Q: What does BEEF-vdW give for tetragonal TiTa$_{2}$Sb (P4$_{2}$/mmc)?
A: The mean atomic volume is 18.4 Å3/atom.

Q: What does DFT-r2SCAN give for trigonal Al$_{3}$PAs$_{2}$ (P3m1) (+2% uniaxial strain along [1-100])?
A: The mean atomic volume is 22.3 Å3/atom.

Experimentally, SiS2 (I-42d) has a volume of 21.34 Å³/atom (diffraction).
Task: estimate the PET-OMAD-S (machine-learned potential) result for tetragonal silicon disulfide.
Answer: mean atomic volume 21.8 Å3/atom

Task: estimate the optPBE-vdW result for cubic SrCaCd$_{2}$ (Fm-3m).
Answer: mean atomic volume 30.9 Å3/atom

Task: estimate the HISS result for trigonal K$_{3}$Ta$_{2}$BiO$_{9}$ (P-3m1) (+1.5% biaxial strain in the (0001) plane).
Answer: mean atomic volume 13.1 Å3/atom

Q: What does DFT-HSE06 give for rhombohedral CaSrSeTe (R3m)?
A: The mean atomic volume is 31.6 Å3/atom.

Q: What does PET-MAD-S 1.6 (machine-learned potential) give for tetragonal K$_{2}$AgF$_{5}$ (P4/mmm)?
A: The mean atomic volume is 17.8 Å3/atom.

Q: What does r²SCAN+rVV10 give for tetragonal RbKNb$_{2}$O$_{6}$ (I4mm)?
A: The mean atomic volume is 13.2 Å3/atom.